PBE+U run on Fe2TaNbO8 (Imm2, #44) (remark: not the ground state) finished: net magnetization = 0.83 μB per atom
Stillinger-Weber (force field) run on Hg8Se2Te3S3 (Pm, #6) (remark: without LO-TO splitting) finished: highest optical phonon frequency at Γ = 333 cm-1
GGA-PBEsol run on BaSrBi (I4/mmm), +2% biaxial strain in the (001) plane finished: volume per atom = 40.9 A^3/atom
GGA-PBE run on LiNbSO (Pmm2, #25) finished: minimum optical phonon frequency ω_min at the Γ point (imaginary modes negative) = 150.3 cm-1
GGA-PBEsol run on PtPd3Ni2Si3 (Amm2, #38), +1% axial strain in the [001] direction finished: cell length a = 3.500 angstrom, b-axis length = 10.56 angstrom, cell length c = 6.335 angstrom, theoretical density = 10.16 g/cm3, average nearest-neighbour interatomic distance = 2.359 angstrom, shortest bond length from Pt to its first coordination sphere = 2.378 angstrom
HSE06@PBE run on Cs2LiInCl6 (P4/mmm, #123) finished: calculated electronic band gap = 2.28 eV
HSE06@PBE run on Bi2Sb2Se3Te3 (Cm, #8), (001) in-plane biaxial strain of +3% finished: calculated smallest direct gap = 0.215 eV
SCAN run on wurtzite tin carbide finished: volume per atom = 16.1 A^3/atom
GGA-PBE run on SiGe (P3m1), +1% uniaxial strain along [0001] finished: energy difference ΔE with respect to the unstrained lattice = 0.981 meV per atom, stress along the uniaxial loading direction (positive for tension) = 1.516 GPa
GGA-PBEsol run on In3Al3P2As4 (Cm, #8), (010) in-plane biaxial strain of -0.8% finished: first-shell As bond distance (max.) = 2.613 angstrom, relative change in the (010) interplanar spacing = 0.563 %
r²SCAN run on Sr2TiRuO6 (P4/mmm, #123) finished: cell length a = 5.577 angstrom, cell length c = 3.861 angstrom, theoretical density = 5.811 g/cm3, average nearest-neighbour interatomic distance = 2.104 angstrom
LDA run on Cs4P3Cl3 (Cm) finished: calculated electronic band gap = 0.57 eV
LAK run on Fe2CoAl (P4/mmm, #123) finished: net magnetization = 1.71 μB per atom
PBE+D3(BJ) run on W4S3Se5 (P3m1, #156), P3m1 atomic arrangement with 25% mixed pairs finished: calculated electronic band gap = 0.50 eV
GGA-PBEsol run on cesium bromide (Fm-3m, #225), at the lattice parameters of CsCl (remark: without LO-TO splitting) finished: highest optical phonon frequency at Γ = 97 cm-1 [experimental value: unstrained CsBr (Pm-3m): highest zone-centre phonon 76.39 cm⁻¹ (measured phonon dispersion)]
r²SCAN run on Mg3ZnS4 (Cm, #8) (remark: doubtful: it includes the strain energy of another functional's geometry) finished: formation enthalpy = -1.48 eV per atom
LDA run on CdSnSbBi (Pmm2, #25), (100) in-plane biaxial strain of -1% (remark: doubtful: it relaxed to a cell whose proportions differ from the given one's by over 8%) finished: volume per atom = 27.0 A^3/atom
GGA-PBE run on Mo2Rh3 (P-3m1, #164), under an applied pressure of 5 GPa finished: density of electronic states g(E) within roughly 0.2 eV on either side of the Fermi level = 1.248 states/eV per atom
optB88-vdW run on rock-salt potassium chloride, under an applied pressure of 8 GPa (remark: without LO-TO splitting) finished: highest optical phonon frequency at Γ = 234 cm-1 [experimental value: KCl (Fm-3m) at ambient pressure: highest zone-centre phonon 145.4 cm⁻¹]
GGA-PBE run on AlB2-type yttrium diboride (P6/mmm, #191), -0.75% axial strain in the [1-100] direction finished: density of electronic states g(E) within roughly 0.2 eV on either side of the Fermi level = 0.319 states/eV per atom, average Fermi velocity = 6.125 10⁵ m/s
GGA-PBEsol run on Sr2ZrTiO6 (Amm2, #38) finished: formation enthalpy = -3.31 eV per atom
GGA-PBEsol run on Hf2TiS6, sheet, +1.5% equibiaxial in-plane strain finished: electron affinity (EA) = 5.60 eV
GFN1-xTB (tight binding) run on ScIn7N8 (C2/m, #12) (remark: without LO-TO splitting) finished: highest optical phonon frequency at Γ = 558 cm-1
r²SCAN run on SbBN2 (R3m, #160), (0001) in-plane biaxial strain of -2.4% finished: density of electronic states g(E) within roughly 0.2 eV on either side of the Fermi level = 0.199 states/eV per atom, average Fermi velocity = 5.399 10⁵ m/s, energy difference ΔE with respect to the unstrained lattice = 21.39 meV per atom, half-trace of the in-plane stress tensor (compression negative) = -14.29 GPa